DFT results

CoAgCu (Imm2), at 6 GPa
functional: DFT-PBEsol
volume per atom: 12.5 Å^3/atom

cadmoselite (CdSe), biaxially strained by -0.8% in the (11-20) plane
functional: DFT-PBEsol
volume per atom: 28.1 Å^3/atom
experiment: unstrained CdSe (P63mc): volume = 28.05 Å³/atom (diffraction)

cubic ScN, biaxially strained by +2.4% in the (001) plane
functional: PW91
volume per atom: 11.9 Å^3/atom
experiment: unstrained ScN (Fm-3m): volume = 10.94 Å³/atom (diffraction)

TaNb3N4 (Pm), +1% uniaxial strain along [010]
functional: DFT-PBE
volume per atom: 13.1 Å^3/atom

Na4SSe (P4/mmm), +2% biaxial strain in the (001) plane
functional: r²SCAN+D3(BJ)
volume per atom: 24.5 Å^3/atom

HfRuSi2 (Pmma)
functional: DFT-PBE
volume per atom: 15.7 Å^3/atom

Cu6PtGa (P4/mmm)
functional: DFT-PBE
volume per atom: 12.9 Å^3/atom

InB2N3 (Fmm2)
functional: r²SCAN+rVV10
volume per atom: 10.8 Å^3/atom

Lu2AgTl (Fm-3m), at 6 GPa
functional: PET-MAD-S 1.6 (machine-learned potential)
volume per atom: 22.0 Å^3/atom

SrCoTeO2 (P4/mmm)
functional: PET-OMat-S (machine-learned potential)
volume per atom: 18.8 Å^3/atom

ordered BiTe0.5Se0.5 (P3m1), biaxially strained by +2% in the (0001) plane
functional: PET-OMat-S+D3(BJ) (machine-learned potential)
volume per atom: 31.9 Å^3/atom

Ti3GeO8 (P2)
functional: rigid-ion Morse (force field)
volume per atom: 10.1 Å^3/atom

AgCo3 (Pm-3m)
functional: DFT-PBE
volume per atom: 12.6 Å^3/atom

TiPtAl2 (Pmc21)
functional: DFT-PBEsol
volume per atom: 15.1 Å^3/atom

trigonal Te, +2.25% uniaxial strain parallel to [1-100]
functional: DFT-PBEsol
volume per atom: 32.4 Å^3/atom
experiment: unstrained Te (P3121): volume = 34.00 Å³/atom (diffraction)

D022 NbPd3 (I4/mmm), +2.4% biaxial strain in the (100) plane
functional: DFT-PBEsol
volume per atom: 15.2 Å^3/atom
experiment: unstrained NbPd3 (I4/mmm): volume = 14.90 Å³/atom (diffraction)

LuSi2NbO8 (I-4m2), biaxially strained by +3.6% in the (100) plane
functional: DFT-PBEsol
volume per atom: 11.3 Å^3/atom

ordered RuGe0.75Si0.25 (R3)
functional: DFT-r2SCAN
volume per atom: 14.0 Å^3/atom

ScAl3O6 (Cm)
functional: PW91
volume per atom: 10.6 Å^3/atom

3R-CuInO2
functional: PET-OMat-S (machine-learned potential)
volume per atom: 14.2 Å^3/atom
experiment: volume = 13.60 Å³/atom (diffraction)

chalcopyrite CuAlSe2 (I-42d)
functional: DFT-PBE
volume per atom: 22.3 Å^3/atom
experiment: volume = 21.54 Å³/atom (diffraction)

CoPt3Ni2Cu6 (Pmm2), biaxially strained by -2.4% in the (100) plane
functional: DFT-PBEsol
volume per atom: 11.9 Å^3/atom

Ti2TaNi6Pt3 (Pmm2)
functional: DFT-r2SCAN
volume per atom: 12.9 Å^3/atom

Ag (R-3m), at 4 GPa
functional: optB88-vdW
volume per atom: 17.3 Å^3/atom
experiment: Ag (Fm-3m) at ambient pressure: volume = 17.06 Å³/atom (diffraction)